{"formula": "orthorhombic ordered Ba3Al0.5In1.5O6", "sg": "No. 38", "xc": "MACE-MPA-0 (machine-learned potential)", "remark": "doubtful: the cell and its end members may not have kept one structure", "energy of mixing from Ba3In2O6 and Ba3Al2O6 in the I4/mmm structure [meV/atom]": 1.785}
{"formula": "monoclinic Ag2Al2SO3", "sg": "No. 5", "xc": "GW (G0W0@r2SCAN)", "calculated band gap [eV]": 2.23}
{"formula": "WPt4Cu3", "sg": "I4/mmm", "case": "(100) surface, 5.8 Å film", "xc": "hybrid DFT (HSE06)", "remark": "doubtful: it includes the strain energy of another functional's geometry", "surface energy [J/m2]": 2.20}
{"formula": "germanium monotelluride", "case": "Se at the Te position (SeTe) in a sheet, 6.25% Se substitution", "xc": "DFT (r2SCAN)", "remark": "doubtful", "electron affinity [eV]": 3.50}
{"formula": "L12 Ni3Sn", "sg": "Pm-3m", "case": "V substituting for Sn, 1 in 8", "xc": "DFT (r2SCAN)", "density of states within about 0.4 eV of the Fermi level [states/eV per atom]": 0.661}
{"formula": "D88 Zr5Si3", "xc": "DFT (r2SCAN)", "density of states within about 0.4 eV of the Fermi level [states/eV per atom]": 0.482}
{"formula": "trigonal TaFe2Pb3O9", "sg": "No. 164", "xc": "DFT (r2SCAN)", "lattice constant a [Å]": 5.588, "lattice constant c [Å]": 6.877}
{"formula": "hexagonal MgCu6Al", "sg": "No. 187", "xc": "OFR2", "density of states within about 0.4 eV of the Fermi level [states/eV per atom]": 0.298}
{"formula": "Zn2SiF8", "sg": "C2/m", "case": "(010) surface, 9.7 Å film", "xc": "HISS", "electron affinity [eV]": 3.70}
{"formula": "V2Al3", "case": "(100) film, ~9 Å thick ({310} of the parent cubic lattice)", "xc": "MS0", "work function [eV]": 3.89}
{"formula": "rhombohedral ordered Cd0.5Hg0.5S", "sg": "No. 160", "xc": "DFT (LDA)", "remark": "doubtful: it includes the strain energy of another functional's geometry", "formation energy [eV/atom]": -0.44}
{"formula": "monoclinic TiNb2Si5Ge", "sg": "No. 5", "xc": "DFT (PBEsol)", "volume [Å³/atom]": 14.4}
{"formula": "antifluorite magnesium germanide", "sg": "No. 225", "case": "Mo at the Mg position (MoMg), 1/32 substitution", "xc": "hybrid DFT (HSE06)", "calculated gap between filled and empty levels [eV]": 0.000, "net spin moment of the cell [μB]": 4, "largest spin moment on one atom [μB]": 2.744}
{"formula": "chromium gallium carbide MAX phase", "sg": "No. 194", "case": "Ge at the C position (GeC), 1/8 substitution", "xc": "DFT (r2SCAN)", "lattice constant a [Å]": 2.985, "lattice constant c [Å]": 12.57}
{"formula": "perovskite LaNiO3", "sg": "No. 167", "xc": "HSEsol", "largest spin moment on one atom [μB]": 1.188}
{"formula": "trigonal ZrSnS2Te2", "sg": "No. 164", "case": "neutral vacant Zr site (VZr), supercell size: 24 atoms", "xc": "rev-vdW-DF2", "density of states within about 0.4 eV of the Fermi level [states/eV per atom]": 0.357}
{"formula": "Zr4N", "sg": "Cmce", "xc": "r2SCAN+rVV10", "formation energy [eV/atom]": -0.87}
{"formula": "trigonal Pd2TeSe6", "sg": "No. 162", "xc": "optB86b-vdW", "density of states within about 0.4 eV of the Fermi level [states/eV per atom]": 0.486}
{"formula": "hexagonal molybdenum ditelluride", "sg": "No. 187", "case": "sheet, 4 layers thick", "xc": "HSE12", "remark": "doubtful", "electron effective mass [m_e]": 0.44}
{"formula": "rhombohedral Ta2NiAl3", "sg": "No. 166", "xc": "TASK", "density of states within about 0.4 eV of the Fermi level [states/eV per atom]": 0.485}
{"formula": "Pb4CdS5", "sg": "Immm", "case": "(100) surface, 8.2 Å film", "xc": "DFT (r2SCAN)", "ionization potential [eV]": 4.89}
{"formula": "tetragonal PtPb2", "sg": "No. 140", "case": "(100) surface, 13.9 Å thick", "xc": "LDA (VWN)", "density of states within about 0.2 eV of the Fermi level [states/eV per atom]": 0.497}
{"formula": "Bi2CuO4", "sg": "P4/ncc", "xc": "hybrid DFT (HSE06)", "remark": "not the ground state", "largest spin moment on one atom [μB]": 0.712, "observed": "ordered moment 0.85 μB (for Cu, by neutron diffraction)"}
{"formula": "orthorhombic K3H2F", "sg": "No. 71", "case": "O at the F position (OF), 1/5 substitution", "xc": "hybrid DFT (HSE06)", "lattice constant a [Å]": 3.952, "lattice constant b [Å]": 5.565, "lattice constant c [Å]": 11.77, "mean distance from the doped site to its 6 nearest neighbours [Å]": 2.790, "change in volume per atom [%]": 0.896}
{"formula": "triclinic ordered Cs0.25Rb0.75Se3", "sg": "No. 1", "xc": "PET-OMat-S (machine-learned potential)", "volume [Å³/atom]": 36.4}
{"formula": "EuGe2-type barium disilicide", "case": "(10-11) surface, 11.6 Å thick", "xc": "DFT (PBEsol)", "density of states within about 0.2 eV of the Fermi level [states/eV per atom]": 0.479}
{"formula": "rhombohedral BaMg2Au", "sg": "No. 160", "case": "(11-20) surface, 7.2 Å thick", "xc": "HISS", "density of states within about 0.2 eV of the Fermi level [states/eV per atom]": 0.508}
{"formula": "rhombohedral Ba3ZnO4", "sg": "No. 167", "case": "neutral native Zn interstitial (Zn_{i}), vs. pure elements, 32 atoms/cell", "xc": "optB88-vdW", "remark": "doubtful: it includes the strain energy of another functional's geometry", "formation energy [eV]": 2.97}
{"formula": "hexagonal trititanium aluminide", "sg": "No. 194", "case": "Rh at the Ti position (RhTi), 1/18 substitution", "xc": "DFT (r2SCAN)", "calculated gap between filled and empty levels [eV]": 0.000}
{"formula": "tetragonal Mg5Au4Ge", "sg": "No. 123", "case": "(110) surface, 9.2 Å thick", "xc": "hybrid DFT (HSE06)", "remark": "doubtful: it includes the strain energy of another functional's geometry", "surface energy [J/m2]": 0.85}
{"formula": "orthorhombic CaPb2Te3", "sg": "No. 71", "case": "(010) surface, 9.6 Å thick", "xc": "r2SCAN+rVV10", "electron affinity [eV]": 3.37}
{"formula": "tetragonal Cs2PtF4Cl2", "sg": "No. 139", "case": "(100) surface, 3.5 Å thick", "xc": "DFT (PBEsol)", "surface energy [J/m2]": 0.16}